Simulation summary

Within r2SCAN, ordered Sr2MgW0.6Mo0.4O6 (I4/m, no. 87) is found to have a calculated band gap with spin-orbit coupling of 2.67 eV.
Within r2SCAN, Au2AgCu (P4/mmm, no. 123) is found to have a calculated band gap with spin-orbit coupling of 0.00 eV.
Within r2SCAN, ordered Y3AuSe1.5S0.5 (C2/m, no. 12) is found to have a calculated band gap with spin-orbit coupling of 0.00 eV.
Within r2SCAN, Y5Ir2Sn (I4/mcm) is found to have a calculated band gap with spin-orbit coupling of 0.00 eV.
Within r2SCAN+rVV10, TiUBa2S6 (C2/m, no. 12) is found to have a calculated band gap with spin-orbit coupling of 0.00 eV.
ReTaSi (P-62m, no. 189) was studied in r2SCAN, where its calculated band gap with spin-orbit coupling equals 0.00 eV. When ReTaSi (Ima2) is measured, the band gap is 0 eV (a metal, no gap).
MoNb2Te6 (C2/m, no. 12) was studied in HSE06, where its calculated band gap with spin-orbit coupling equals 0.00 eV.
BiGaIn (P21/m, no. 11) was studied in r2SCAN+rVV10, where its calculated band gap with spin-orbit coupling equals 0.00 eV.